Within r²SCAN, LaCo2As2 (I4/mmm) is found to have a maximum local magnetic moment of 1.04 Bohr magnetons, a net magnetization of 0.27 T, a Fermi-level spin polarization magnitude of 2 % and a lowest energy among non-FM spin configurations, referenced to FM of 6 meV per magnetic atom. In experiments on LaCo2As2 (I4/mmm), the saturation moment per atom is 0.2 μB (single crystal, 2 K, magnetization against field).
CdZn2Te3 (Cc) was studied in G0W0 from r²SCAN (with r²SCAN's spin-orbit coupling added), where its calculated minimum direct band gap (G0W0+SOC) equals 2.00 eV and its calculated energy difference between the lowest direct and fundamental quasiparticle gaps (G₀W₀ including spin–orbit coupling) equals 0.00 eV.
Within r²SCAN+rVV10, NbTe16Se7O56(20-1) surface (Cm) is found to have a surface energy of 0.37 J m⁻².
Within r²SCAN+rVV10, Y3ReC3(111) surface (Cmcm) is found to have a vacuum work function of 3.17 eV.
Within HSE06, Zn4Sn3MoP16O48 (P1) is found to have a calculated bandgap energy of 3.40 eV.
AgSn4 (Ccce) was studied in r²SCAN, where its shear modulus equals 10 GPa and its Young's modulus E equals 30 GPa.
Within r²SCAN, Y36Mo5SeO72 (P-1) is found to have a formation energy per atom of -3.51 eV atom⁻¹.
NaMg6GaO8(201) surface (P4/mmm) was studied in r²SCAN (remark: may be polar), where its surface energy equals 1.26 J m⁻².
Within r²SCAN+rVV10, the (311) surface of Au2TiAl (Fm-3m) is found to have a vacuum work function of 4.32 eV.
Within r²SCAN, TiWAl6 (P4/mmm) is found to have a shear modulus of 106 GPa and a Young's modulus E of 253 GPa.
Within r²SCAN+rVV10, scheelite-type YVO4 is found to have a formation energy per atom of -3.33 eV atom⁻¹.
Within r²SCAN, Na8Tl7Ni8ScF48(11-20) surface (P312) is found to have a surface energy of 1.11 J m⁻².